CaNdTe2 (calcium neodymium telluride) (No. 129)
functional: DFT-r2SCAN
cell volume per atom: 32.1 Å^3/atom

Y2CuSi (yttrium copper silicide) (No. 38), (001) slab
functional: DFT (LDA)
E_surf: 0.98 J m-2

PuNiC2 (Amm2), (111) surface
functional: the study of a molecule's splitting in DFT (r²SCAN, on a path from the gas that only a learned potential relaxed)
remark: on the PuNi side of (111)
r²SCAN barrier height Eb for dissociative chemisorption of gaseous H2: 0 eV

zinc-blende CdSe (F-43m)
functional: r²SCAN+rVV10
shear modulus G: 14 GPa
elastic modulus (E): 40 GPa
measured: CdSe (F-43m): Young's modulus 53 GPa (film, on GaSb (211)B substrate, nanoindentation); CdSe (P63mc): shear modulus 15.29 GPa (polycrystal, 295 K, from pulse-echo speeds of sound)